Simulation summary

formula & symmetry & case & theory & remark & result & expt. \\
\hline
beta-gallium nitride & - & under biaxial strain of -2.4% in the (001) plane & PBE+D3(BJ)-ATM & - & static dielectric constant ε0 10.3 & unstrained GaN (zincblende, F-43m): static permittivity 9.3 \\
L12 TiPd3 & - & - & PBE & doubtful & near-Fermi-level density of states (DOS, window half-width ≈ 0.2 eV) 0.333 states/eV per atom & - \\
Al4PAsSb2 & R3m & - & r2SCAN & doubtful: it includes the strain energy of another functional's geometry & ΔHf -0.40 eV atom⁻¹ & - \\
monoclinic ordered Ta0.5Nb0.5P2 & Cm & +1.2% strain applied along the [100] axis & PET-MAD-S 1.6 (machine-learned potential) & - & mean atomic volume 16.1 Å³ per atom & - \\
hexagonal InGaO3 & P63/mmc & on the lattice of LuGaO3 & LAK & - & mh* (harmonic average over directions) 1.553 mₑ & - \\
ZrRuN2 & R-3m & - & PBE & - & ΔHf -0.78 eV atom⁻¹ & - \\
orthorhombic SnMnBO4 & Pnma & - & PBE+U & - & net spin moment 0.57 μ_B/atom & - \\
cubic nickel (Ni) & Fm-3m & - & PBE+rVV10L & - & mean atomic volume 10.7 Å³ per atom & volume 10.94 Å³/atom (293 K, diffraction) \\
rhombohedral Zr3N2 & R3m & - & PET-OMat-S (machine-learned potential) & - & G_VRH 57.91 GPa; modulus of elasticity (Hill average) 155.5 GPa; elastic stiffness coefficient c11 302.4 GPa; elastic stiffness coefficient c12 95.51 GPa; elastic stiffness coefficient c13 92.24 GPa; elastic stiffness coefficient c33 316.7 GPa & - \\
cubic ordered Hf0.5Zr0.5Mo2 & F-43m & P = 15 GPa & PBE & - & near-Fermi-level density of states (DOS, window half-width ≈ 0.2 eV) 0.534 states/eV per atom & - \\
wurtzite aluminum nitride & - & under biaxial strain of -4.5% in the (11-20) plane & PBE & - & static dielectric constant ε0 8.5 & unstrained AlN (hexagonal, P63mc): static permittivity 8.9 (at 1 MHz) \\
InAlPSb & Pmm2 & +4.5% shear strain between [010] and [100] & HSE06 & - & calculated minimum direct energy gap 0.715 eV & - \\